Calculated properties

Within r²SCAN, Ca2N [P-3m1] is found to have a phonon-limited resistivity at 300 K along the best direction of 5.92 μΩ cm, a ratio of the highest to the lowest resistivity by direction of 21.63, a phonon-limited resistivity at 77 K by Ziman's formula in r2SCAN of 0.76 μΩ cm, a rise of the phonon-limited resistivity with temperature at 300 K in r2SCAN of 0.41 % per K, a Drude lifetime of the electrons at 300 K in r2SCAN of 68.5 fs and a plasma energy in r2SCAN of 2.87 eV. Measurements on Ca2N (R-3m) find a plasma energy of 2.78 eV (Drude-Lorentz fit to reflectivity).
CaNiN [P4/mmm] was studied in PBEsol, where its phonon-limited resistivity at 300 K along the best direction equals 1.33 μΩ cm, its ratio of the highest to the lowest resistivity by direction equals 21.98, its phonon-limited resistivity at 77 K by Ziman's formula equals 0.32 μΩ cm, its rise of the phonon-limited resistivity with temperature at 300 K equals 0.44 % per K, its Drude lifetime of the electrons at 300 K equals 60.9 fs and its plasma energy in PBEsol equals 4.69 eV.
NaZr2CS2 [P-3m1] was studied in PBEsol, where its phonon-limited resistivity at 300 K along the best direction equals 19.72 μΩ cm, its ratio of the highest to the lowest resistivity by direction equals 22.11, its phonon-limited resistivity at 77 K by Ziman's formula equals 2.67 μΩ cm, its rise of the phonon-limited resistivity with temperature at 300 K equals 0.43 % per K, its Drude lifetime of the electrons at 300 K equals 12.1 fs and its plasma energy in PBEsol equals 3.74 eV.
Within PBEsol, LiNiAlSi [F-43m] is found to have a phonon-limited resistivity at 300 K along the best direction of 14.82 μΩ cm, a ratio of the highest to the lowest resistivity by direction of 1.00, a phonon-limited resistivity at 77 K by Ziman's formula of 2.00 μΩ cm, a rise of the phonon-limited resistivity with temperature at 300 K of 0.38 % per K, a Drude lifetime of the electrons at 300 K of 18.2 fs and a plasma energy in PBEsol of 4.26 eV.
Within PBEsol, BaCuZnAs2 [I-4m2] is found to have a phonon-limited resistivity at 300 K along the best direction of 40.39 μΩ cm, a ratio of the highest to the lowest resistivity by direction of 1.18, a phonon-limited resistivity at 77 K by Ziman's formula of 8.87 μΩ cm, a rise of the phonon-limited resistivity with temperature at 300 K of 0.34 % per K, a Drude lifetime of the electrons at 300 K of 7.8 fs and a plasma energy in PBEsol of 3.84 eV.
LiPd [P-6m2] was studied in r²SCAN, where its phonon-limited resistivity at 300 K along the best direction equals 2.24 μΩ cm, its ratio of the highest to the lowest resistivity by direction equals 4.23, its phonon-limited resistivity at 77 K by Ziman's formula in r2SCAN equals 0.47 μΩ cm, its rise of the phonon-limited resistivity with temperature at 300 K in r2SCAN equals 0.37 % per K, its Drude lifetime of the electrons at 300 K in r2SCAN equals 41.5 fs and its plasma energy in r2SCAN equals 6.26 eV.
Within PBEsol, SrNiAsH2 [P-6m2] is found to have a phonon-limited resistivity at 300 K along the best direction of 19.53 μΩ cm, a ratio of the highest to the lowest resistivity by direction of 1.10, a phonon-limited resistivity at 77 K by Ziman's formula of 2.98 μΩ cm, a rise of the phonon-limited resistivity with temperature at 300 K of 0.41 % per K, a Drude lifetime of the electrons at 300 K of 14.0 fs and a plasma energy in PBEsol of 4.17 eV.
Within r²SCAN, BaRu2P2 [I4/mmm] is found to have a phonon-limited resistivity at 300 K along the best direction of 18.32 μΩ cm, a ratio of the highest to the lowest resistivity by direction of 1.65, a phonon-limited resistivity at 77 K by Ziman's formula in r2SCAN of 2.85 μΩ cm, a rise of the phonon-limited resistivity with temperature at 300 K in r2SCAN of 0.39 % per K, a Drude lifetime of the electrons at 300 K in r2SCAN of 20.7 fs and a plasma energy in r2SCAN of 3.35 eV.
Within PBEsol, CaNi2B2N [I4/mmm] is found to have a phonon-limited resistivity at 300 K along the best direction of 24.01 μΩ cm, a ratio of the highest to the lowest resistivity by direction of 1.22, a phonon-limited resistivity at 77 K by Ziman's formula of 2.04 μΩ cm, a rise of the phonon-limited resistivity with temperature at 300 K of 0.452 % per K, a Drude lifetime of the electrons at 300 K of 8.4 fs and a plasma energy in PBEsol of 4.77 eV.
MgIr4Al3 [P4/mmm] was studied in PBEsol, where its phonon-limited resistivity at 300 K along the best direction equals 1.62 μΩ cm, its ratio of the highest to the lowest resistivity by direction equals 1.06, its phonon-limited resistivity at 77 K by Ziman's formula equals 0.24 μΩ cm, its rise of the phonon-limited resistivity with temperature at 300 K equals 0.39 % per K, its Drude lifetime of the electrons at 300 K equals 84.8 fs and its plasma energy in PBEsol equals 5.85 eV.
Within PBEsol, HfTiOs2 [P4/mmm] is found to have a phonon-limited resistivity at 300 K along the best direction of 4.00 μΩ cm, a ratio of the highest to the lowest resistivity by direction of 1.04, a phonon-limited resistivity at 77 K by Ziman's formula of 0.50 μΩ cm, a rise of the phonon-limited resistivity with temperature at 300 K of 0.38 % per K, a Drude lifetime of the electrons at 300 K of 59.4 fs and a plasma energy in PBEsol of 4.51 eV.
Within PBEsol, AuCd-type MoPt is found to have a phonon-limited resistivity at 300 K along the best direction of 15.57 μΩ cm, a ratio of the highest to the lowest resistivity by direction of 2.32, a phonon-limited resistivity at 77 K by Ziman's formula of 2.62 μΩ cm, a rise of the phonon-limited resistivity with temperature at 300 K of 0.37 % per K, a Drude lifetime of the electrons at 300 K of 9.2 fs and a plasma energy in PBEsol of 5.12 eV.
ScNi2Zn [Fm-3m] was studied in PBEsol, where its phonon-limited resistivity at 300 K along the best direction equals 14.94 μΩ cm, its ratio of the highest to the lowest resistivity by direction equals 1.00, its phonon-limited resistivity at 77 K by Ziman's formula equals 2.88 μΩ cm, its rise of the phonon-limited resistivity with temperature at 300 K equals 0.35 % per K, its Drude lifetime of the electrons at 300 K equals 8.5 fs and its plasma energy in PBEsol equals 6.19 eV.
Within PBEsol, LaCuAl3 [I4mm] is found to have a phonon-limited resistivity at 300 K along the best direction of 11.79 μΩ cm, a ratio of the highest to the lowest resistivity by direction of 1.57, a phonon-limited resistivity at 77 K by Ziman's formula of 1.90 μΩ cm, a rise of the phonon-limited resistivity with temperature at 300 K of 0.37 % per K, a Drude lifetime of the electrons at 300 K of 20.6 fs and a plasma energy in PBEsol of 4.21 eV.
BaCu [P63/mmc] was studied in PBEsol, where its phonon-limited resistivity at 300 K along the best direction equals 23.62 μΩ cm, its ratio of the highest to the lowest resistivity by direction equals 1.34, its phonon-limited resistivity at 77 K by Ziman's formula equals 5.56 μΩ cm, its rise of the phonon-limited resistivity with temperature at 300 K equals 0.34 % per K, its Drude lifetime of the electrons at 300 K equals 22.4 fs and its plasma energy in PBEsol equals 2.91 eV.
Within PBEsol, BaCu2GeAs [I4mm] is found to have a phonon-limited resistivity at 300 K along the best direction of 32.43 μΩ cm, a ratio of the highest to the lowest resistivity by direction of 1.14, a phonon-limited resistivity at 77 K by Ziman's formula of 6.92 μΩ cm, a rise of the phonon-limited resistivity with temperature at 300 K of 0.35 % per K, a Drude lifetime of the electrons at 300 K of 8.1 fs and a plasma energy in PBEsol of 4.23 eV.
Within PBEsol, TiP [P63/mmc] is found to have a phonon-limited resistivity at 300 K along the best direction of 20.28 μΩ cm, a ratio of the highest to the lowest resistivity by direction of 1.75, a phonon-limited resistivity at 77 K by Ziman's formula of 2.67 μΩ cm, a rise of the phonon-limited resistivity with temperature at 300 K of 0.40 % per K, a Drude lifetime of the electrons at 300 K of 11.3 fs and a plasma energy in PBEsol of 3.91 eV.
Within PBEsol, ZrTiAs [I4/mmm] is found to have a phonon-limited resistivity at 300 K along the best direction of 15.42 μΩ cm, a ratio of the highest to the lowest resistivity by direction of 3.75, a phonon-limited resistivity at 77 K by Ziman's formula of 2.24 μΩ cm, a rise of the phonon-limited resistivity with temperature at 300 K of 0.386 % per K, a Drude lifetime of the electrons at 300 K of 18.5 fs and a plasma energy in PBEsol of 3.60 eV.
Mg2RhPd [Fm-3m] was studied in PBEsol, where its phonon-limited resistivity at 300 K along the best direction equals 3.85 μΩ cm, its ratio of the highest to the lowest resistivity by direction equals 1.00, its phonon-limited resistivity at 77 K by Ziman's formula equals 0.63 μΩ cm, its rise of the phonon-limited resistivity with temperature at 300 K equals 0.36 % per K, its Drude lifetime of the electrons at 300 K equals 41.1 fs and its plasma energy in PBEsol equals 5.57 eV.
Within PBEsol, L12 NbZn3 [Pm-3m] is found to have a phonon-limited resistivity at 300 K along the best direction of 10.80 μΩ cm, a ratio of the highest to the lowest resistivity by direction of 1.00 and a resistivity at 300 K of a square wire 8 nm wide of 30.0 μΩ cm.
Within PBEsol, KSr2Cu2Cl2 [P-6m2] is found to have a phonon-limited resistivity at 300 K along the best direction of 16.17 μΩ cm, a ratio of the highest to the lowest resistivity by direction of 109.72, a phonon-limited resistivity at 77 K by Ziman's formula of 4.70 μΩ cm, a rise of the phonon-limited resistivity with temperature at 300 K of 0.35 % per K, a Drude lifetime of the electrons at 300 K of 19.4 fs and a plasma energy in PBEsol of 3.24 eV.
AlB2-type ScB2 was studied in r²SCAN, where its phonon-limited resistivity at 300 K along the best direction equals 8.42 μΩ cm.
Within PBEsol, Zr6TcSb2 [P-62m] is found to have a phonon-limited resistivity at 300 K along the best direction of 69.70 μΩ cm, a ratio of the highest to the lowest resistivity by direction of 5.26, a phonon-limited resistivity at 77 K by Ziman's formula of 28.16 μΩ cm, a rise of the phonon-limited resistivity with temperature at 300 K of 0.351 % per K, a Drude lifetime of the electrons at 300 K of 4.5 fs and a plasma energy in PBEsol of 2.68 eV.
Within r²SCAN, BaOs2P2 [I4/mmm] is found to have a phonon-limited resistivity at 300 K along the best direction of 22.89 μΩ cm, a ratio of the highest to the lowest resistivity by direction of 2.67, a phonon-limited resistivity at 77 K by Ziman's formula in r2SCAN of 4.95 μΩ cm, a rise of the phonon-limited resistivity with temperature at 300 K in r2SCAN of 0.37 % per K, a Drude lifetime of the electrons at 300 K in r2SCAN of 15.4 fs and a plasma energy in r2SCAN of 3.31 eV.
Within PBEsol, HfZr2N3 [R-3m] is found to have a phonon-limited resistivity at 300 K along the best direction of 14.49 μΩ cm, a ratio of the highest to the lowest resistivity by direction of 2.97, a phonon-limited resistivity at 77 K by Ziman's formula of 2.12 μΩ cm, a rise of the phonon-limited resistivity with temperature at 300 K of 0.45 % per K, a Drude lifetime of the electrons at 300 K of 8.9 fs and a plasma energy in PBEsol of 4.60 eV.
Within PBEsol, NiPtBe2 [Fm-3m] is found to have a phonon-limited resistivity at 300 K along the best direction of 5.85 μΩ cm, a ratio of the highest to the lowest resistivity by direction of 1.00, a phonon-limited resistivity at 77 K by Ziman's formula of 0.68 μΩ cm, a rise of the phonon-limited resistivity with temperature at 300 K of 0.42 % per K, a Drude lifetime of the electrons at 300 K of 19.2 fs and a plasma energy in PBEsol of 6.60 eV.
Mg3N [P63/mmc] was studied in PBEsol, where its phonon-limited resistivity at 300 K along the best direction equals 11.65 μΩ cm, its ratio of the highest to the lowest resistivity by direction equals 2.77, its resistivity at 300 K of a square wire 8 nm wide equals 26.4 μΩ cm and its product of density and phonon-limited resistivity at 300 K equals 31.5 μΩ cm g/cm³.
CaNiCuSi2 [I-4m2] was studied in PBEsol, where its phonon-limited resistivity at 300 K along the best direction equals 10.61 μΩ cm, its ratio of the highest to the lowest resistivity by direction equals 1.35 and its resistivity at 300 K of a square wire 8 nm wide equals 20.3 μΩ cm.
LaRu2SiP [I4mm] was studied in r²SCAN, where its phonon-limited resistivity at 300 K along the best direction equals 15.17 μΩ cm, its ratio of the highest to the lowest resistivity by direction equals 2.74, its phonon-limited resistivity at 77 K by Ziman's formula in r2SCAN equals 3.67 μΩ cm, its rise of the phonon-limited resistivity with temperature at 300 K in r2SCAN equals 0.38 % per K, its Drude lifetime of the electrons at 300 K in r2SCAN equals 11.5 fs and its plasma energy in r2SCAN equals 4.02 eV.
Within PBEsol, Th3InN [Pm-3m] is found to have a phonon-limited resistivity at 300 K along the best direction of 23.64 μΩ cm, a ratio of the highest to the lowest resistivity by direction of 1.00, a phonon-limited resistivity at 77 K by Ziman's formula of 4.64 μΩ cm, a rise of the phonon-limited resistivity with temperature at 300 K of 0.36 % per K, a Drude lifetime of the electrons at 300 K of 9.2 fs and a plasma energy in PBEsol of 4.75 eV.
NiCuSn2 [P63/mmc] was studied in PBEsol, where its phonon-limited resistivity at 300 K along the best direction equals 6.83 μΩ cm, its ratio of the highest to the lowest resistivity by direction equals 2.01, its phonon-limited resistivity at 77 K by Ziman's formula equals 1.39 μΩ cm, its rise of the phonon-limited resistivity with temperature at 300 K equals 0.36 % per K, its Drude lifetime of the electrons at 300 K equals 19.1 fs and its plasma energy in PBEsol equals 5.59 eV.
Within PBEsol, BaAuSi [P63/mmc] is found to have a phonon-limited resistivity at 300 K along the best direction of 25.86 μΩ cm, a ratio of the highest to the lowest resistivity by direction of 7.03, a phonon-limited resistivity at 77 K by Ziman's formula of 6.63 μΩ cm, a rise of the phonon-limited resistivity with temperature at 300 K of 0.36 % per K, a Drude lifetime of the electrons at 300 K of 6.4 fs and a plasma energy in PBEsol of 4.58 eV.